Q: What does r2SCAN meta-GGA give for BiSc<sub>3</sub>(BO<sub>3</sub>)<sub>4</sub> [C2/c]?
A: The electron polaron level depth (E<sub>CBM</sub> − ε<sub>pol</sub>) is 2.66 eV, the self-trapping energy E<sub>ST</sub> for electrons is 1.18 eV and the electron self-trapping energy at a metal or metalloid site is 1.18 eV.

Task: estimate the r2SCAN meta-GGA result for MgNi<sub>2</sub>VW<sub>2</sub>O<sub>12</sub> [P2/c].
Answer: E<sub>form</sub> -2.13 eV/atom

Task: estimate the r²SCAN+U result for Sc<sub>2</sub>VO<sub>5</sub> [P1].
Answer: V/N 11.0 Å^3/atom
In experiments on Sc2VO5 (I-4), the volume is 11.08 Å³/atom (296 K, diffraction).

Q: What does r2SCAN meta-GGA give for ZrTi<sub>3</sub>O<sub>8</sub> [P2/c]?
A: The E<sub>form</sub> is -3.43 eV/atom.

Task: estimate the r2SCAN meta-GGA result for Hf<sub>3</sub>Zr<sub>3</sub>O<sub>10</sub>Se<sub>2</sub> [Pc].
Answer: magnetic moment per atom 0.00 Bohr magnetons per atom

Task: estimate the DD-r²SCANH with spin-orbit coupling result for LaAgAlTaO6 [F-43m].
Answer: calculated E<sub>g</sub> 4.98 eV

Q: What does r²SCAN+rVV10 give for the Cs<sub>2</sub>HfO<sub>3</sub>(110) surface [Cmcm]?
A: The ionization energy is 3.32 eV.

Task: estimate the r2SCAN meta-GGA result for the KGaAs<sub>2</sub>O<sub>7</sub>(1-10) surface [P-1] (remark: perhaps lowered by a distortion).
Answer: surface energy 0.62 J m⁻²

Task: estimate the HSE06 hybrid DFT result for Ru2TiGe [P63/mmc].
Answer: calculated E<sub>g</sub> 0.00 eV

Q: What does r2SCAN meta-GGA give for V4C2H [P-3m1]?
A: The magnetic moment per atom is 0.00 Bohr magnetons per atom.

Q: What does r2SCAN meta-GGA give for Mg<sub>15</sub>O<sub>14</sub> [P4/mmm]?
A: The B<sub>0</sub> is 107 GPa.

Q: What does r2SCAN meta-GGA give for ScZr<sub>23</sub>N<sub>32</sub> [Pm]?
A: The shear modulus of elasticity is 95 GPa and the Young's modulus of elasticity is 247 GPa.

Task: estimate the r2SCAN meta-GGA result for Ba<sub>2</sub>BiAlO<sub>6</sub> [P6<sub>3</sub>mc].
Answer: V/N 13.8 Å^3/atom

Q: What does r2SCAN meta-GGA give for the zirconium diantimonide(112) surface [I4/mcm] (slab: large)?
A: The adsorption energy E<sub>ads</sub> of F at the r2SCAN level is -1.88 eV.

Q: What does r2SCAN meta-GGA give for Ag<sub>3</sub>AsSe<sub>4</sub> [I-42m]?
A: The magnetic moment per atom is 0.00 Bohr magnetons per atom.

Task: estimate the r2SCAN meta-GGA result for Sr<sub>4</sub>Bi<sub>6</sub>O<sub>19</sub> [I23].
Answer: B<sub>0</sub> 54 GPa